Within HSE06 hybrid DFT, delafossite copper gallium oxide (temperature: 300) is found to have a highest principal lattice thermal conductivity at 300 K from the Peierls–Boltzmann equation with the HSE06 hybrid functional of 44.54 W m⁻¹ K⁻¹, a HSE06-BTE average κ_lat at 300 K with no isotope scattering of 31.46 W m⁻¹ K⁻¹, a proportion of heat-carrying phonon scattering due to 4-phonon interactions at 300 K (Peierls-Boltzmann equation, HSE06 hybrid functional) of 9.0 %, a phonon mean free path at 50% cumulative lattice thermal conductivity at 300 K (BTE, HSE06) of 148.8 nm, a BTE-calculated a-axis lattice thermal conductivity κL at T = 300 K at the HSE06 level of 24.13 W m⁻¹ K⁻¹ and a lattice contribution to the thermal conductivity along b at 300 K (Boltzmann transport, HSE06 hybrid functional) of 24.13 W m⁻¹ K⁻¹.
KVO2 (C2/m) (temperature: 300) was studied in HSE06 hybrid DFT (remark: without scattering by spins), where its highest principal lattice thermal conductivity at 300 K from the Peierls–Boltzmann equation with the HSE06 hybrid functional equals 9.96 W m⁻¹ K⁻¹, its HSE06-BTE average κ_lat at 300 K with no isotope scattering equals 8.61 W m⁻¹ K⁻¹, its BTE-calculated a-axis lattice thermal conductivity κL at T = 300 K at the HSE06 level equals 8.95 W m⁻¹ K⁻¹, its lattice contribution to the thermal conductivity along b at 300 K (Boltzmann transport, HSE06 hybrid functional) equals 9.96 W m⁻¹ K⁻¹ and its HSE06 lattice thermal conductivity κ_lat in the c direction at 300 K from the phonon Boltzmann equation equals 6.96 W m⁻¹ K⁻¹.
Within HSE06 hybrid DFT, FeOsSi4 (#64) (temperature: 300) is found to have a highest principal lattice thermal conductivity at 300 K from the Peierls–Boltzmann equation with the HSE06 hybrid functional of 20.79 W m⁻¹ K⁻¹, a HSE06-BTE average κ_lat at 300 K with no isotope scattering of 20.24 W m⁻¹ K⁻¹, a proportion of heat-carrying phonon scattering due to 4-phonon interactions at 300 K (Peierls-Boltzmann equation, HSE06 hybrid functional) of 1.4 %, a phonon mean free path at 50% cumulative lattice thermal conductivity at 300 K (BTE, HSE06) of 89.0 nm, a BTE-calculated a-axis lattice thermal conductivity κL at T = 300 K at the HSE06 level of 19.22 W m⁻¹ K⁻¹ and a lattice contribution to the thermal conductivity along b at 300 K (Boltzmann transport, HSE06 hybrid functional) of 20.79 W m⁻¹ K⁻¹.
Within HSE06 hybrid DFT, CuAl2Si2As5 (P1) (temperature: 300) is found to have a highest principal lattice thermal conductivity at 300 K from the Peierls–Boltzmann equation with the HSE06 hybrid functional of 22.56 W m⁻¹ K⁻¹, a HSE06-BTE average κ_lat at 300 K with no isotope scattering of 22.12 W m⁻¹ K⁻¹, a proportion of heat-carrying phonon scattering due to 4-phonon interactions at 300 K (Peierls-Boltzmann equation, HSE06 hybrid functional) of 9.9 %, a phonon mean free path at 50% cumulative lattice thermal conductivity at 300 K (BTE, HSE06) of 360.4 nm, a BTE-calculated a-axis lattice thermal conductivity κL at T = 300 K at the HSE06 level of 21.87 W m⁻¹ K⁻¹ and a lattice contribution to the thermal conductivity along b at 300 K (Boltzmann transport, HSE06 hybrid functional) of 22.34 W m⁻¹ K⁻¹.
Within HSE06 hybrid DFT, K2TaSbO6 (#225) (temperature: 300) is found to have a highest principal lattice thermal conductivity at 300 K from the Peierls–Boltzmann equation with the HSE06 hybrid functional of 18.68 W m⁻¹ K⁻¹, a HSE06-BTE average κ_lat at 300 K with no isotope scattering of 18.87 W m⁻¹ K⁻¹, a proportion of heat-carrying phonon scattering due to 4-phonon interactions at 300 K (Peierls-Boltzmann equation, HSE06 hybrid functional) of 8.0 %, a phonon mean free path at 50% cumulative lattice thermal conductivity at 300 K (BTE, HSE06) of 40.0 nm, a BTE-calculated a-axis lattice thermal conductivity κL at T = 300 K at the HSE06 level of 18.68 W m⁻¹ K⁻¹ and a lattice contribution to the thermal conductivity along b at 300 K (Boltzmann transport, HSE06 hybrid functional) of 18.68 W m⁻¹ K⁻¹.
LiMg2AlS4 (#82) (temperature: 300) was studied in HSE06 hybrid DFT, where its highest principal lattice thermal conductivity at 300 K from the Peierls–Boltzmann equation with the HSE06 hybrid functional equals 18.48 W m⁻¹ K⁻¹, its HSE06-BTE average κ_lat at 300 K with no isotope scattering equals 17.99 W m⁻¹ K⁻¹, its proportion of heat-carrying phonon scattering due to 4-phonon interactions at 300 K (Peierls-Boltzmann equation, HSE06 hybrid functional) equals 8.8 %, its phonon mean free path at 50% cumulative lattice thermal conductivity at 300 K (BTE, HSE06) equals 96.2 nm, its BTE-calculated a-axis lattice thermal conductivity κL at T = 300 K at the HSE06 level equals 18.48 W m⁻¹ K⁻¹ and its lattice contribution to the thermal conductivity along b at 300 K (Boltzmann transport, HSE06 hybrid functional) equals 18.48 W m⁻¹ K⁻¹.
Within HSE06 hybrid DFT, CuAlSi2As4 (#82) (temperature: 300) is found to have a highest principal lattice thermal conductivity at 300 K from the Peierls–Boltzmann equation with the HSE06 hybrid functional of 30.05 W m⁻¹ K⁻¹, a HSE06-BTE average κ_lat at 300 K with no isotope scattering of 29.36 W m⁻¹ K⁻¹, a proportion of heat-carrying phonon scattering due to 4-phonon interactions at 300 K (Peierls-Boltzmann equation, HSE06 hybrid functional) of 11.4 %, a phonon mean free path at 50% cumulative lattice thermal conductivity at 300 K (BTE, HSE06) of 379.3 nm, a BTE-calculated a-axis lattice thermal conductivity κL at T = 300 K at the HSE06 level of 30.05 W m⁻¹ K⁻¹ and a lattice contribution to the thermal conductivity along b at 300 K (Boltzmann transport, HSE06 hybrid functional) of 30.05 W m⁻¹ K⁻¹.
Within HSE06 hybrid DFT, stannite Cu2ZnGeS4 (I-42m) (temperature: 300) is found to have a highest principal lattice thermal conductivity at 300 K from the Peierls–Boltzmann equation with the HSE06 hybrid functional of 8.42 W m⁻¹ K⁻¹, a HSE06-BTE average κ_lat at 300 K with no isotope scattering of 8.17 W m⁻¹ K⁻¹, a proportion of heat-carrying phonon scattering due to 4-phonon interactions at 300 K (Peierls-Boltzmann equation, HSE06 hybrid functional) of 14.0 %, a phonon mean free path at 50% cumulative lattice thermal conductivity at 300 K (BTE, HSE06) of 154.1 nm, a BTE-calculated a-axis lattice thermal conductivity κL at T = 300 K at the HSE06 level of 8.42 W m⁻¹ K⁻¹ and a lattice contribution to the thermal conductivity along b at 300 K (Boltzmann transport, HSE06 hybrid functional) of 8.42 W m⁻¹ K⁻¹.
Within HSE06 hybrid DFT, tolovkite (IrSbS) (temperature: 300) is found to have a highest principal lattice thermal conductivity at 300 K from the Peierls–Boltzmann equation with the HSE06 hybrid functional of 30.51 W m⁻¹ K⁻¹, a HSE06-BTE average κ_lat at 300 K with no isotope scattering of 31.10 W m⁻¹ K⁻¹, a proportion of heat-carrying phonon scattering due to 4-phonon interactions at 300 K (Peierls-Boltzmann equation, HSE06 hybrid functional) of 3.1 %, a phonon mean free path at 50% cumulative lattice thermal conductivity at 300 K (BTE, HSE06) of 179.9 nm, a BTE-calculated a-axis lattice thermal conductivity κL at T = 300 K at the HSE06 level of 30.51 W m⁻¹ K⁻¹ and a lattice contribution to the thermal conductivity along b at 300 K (Boltzmann transport, HSE06 hybrid functional) of 30.51 W m⁻¹ K⁻¹.
AlRhO3 (#12) was studied in HSE06 hybrid DFT, where its highest principal lattice thermal conductivity at 300 K from the Peierls–Boltzmann equation with the HSE06 hybrid functional equals 108.28 W m⁻¹ K⁻¹.
Measurements on ScBO3 (R-3c) find a thermal conductivity of 23 W/(m K) (along c, 300 K, absolute steady-state longitudinal heat flow). Within HSE06 hybrid DFT, calcite-type ScBO3 (R-3c) (temperature: 300, grain: 20) is found to have a highest principal lattice thermal conductivity at 300 K from the Peierls–Boltzmann equation with the HSE06 hybrid functional of 18.76 W m⁻¹ K⁻¹, a HSE06-BTE average κ_lat at 300 K with no isotope scattering of 18.61 W m⁻¹ K⁻¹, a proportion of heat-carrying phonon scattering due to 4-phonon interactions at 300 K (Peierls-Boltzmann equation, HSE06 hybrid functional) of 4.8 %, a phonon mean free path at 50% cumulative lattice thermal conductivity at 300 K (BTE, HSE06) of 31.6 nm, a BTE-calculated a-axis lattice thermal conductivity κL at T = 300 K at the HSE06 level of 18.76 W m⁻¹ K⁻¹ and a lattice contribution to the thermal conductivity along b at 300 K (Boltzmann transport, HSE06 hybrid functional) of 18.76 W m⁻¹ K⁻¹.
ZnAl2SnN4 (#111) (temperature: 300, grain: 20) was studied in HSE06 hybrid DFT, where its highest principal lattice thermal conductivity at 300 K from the Peierls–Boltzmann equation with the HSE06 hybrid functional equals 83.11 W m⁻¹ K⁻¹, its HSE06-BTE average κ_lat at 300 K with no isotope scattering equals 86.11 W m⁻¹ K⁻¹, its proportion of heat-carrying phonon scattering due to 4-phonon interactions at 300 K (Peierls-Boltzmann equation, HSE06 hybrid functional) equals 2.6 %, its phonon mean free path at 50% cumulative lattice thermal conductivity at 300 K (BTE, HSE06) equals 272.7 nm, its BTE-calculated a-axis lattice thermal conductivity κL at T = 300 K at the HSE06 level equals 83.11 W m⁻¹ K⁻¹ and its lattice contribution to the thermal conductivity along b at 300 K (Boltzmann transport, HSE06 hybrid functional) equals 83.11 W m⁻¹ K⁻¹.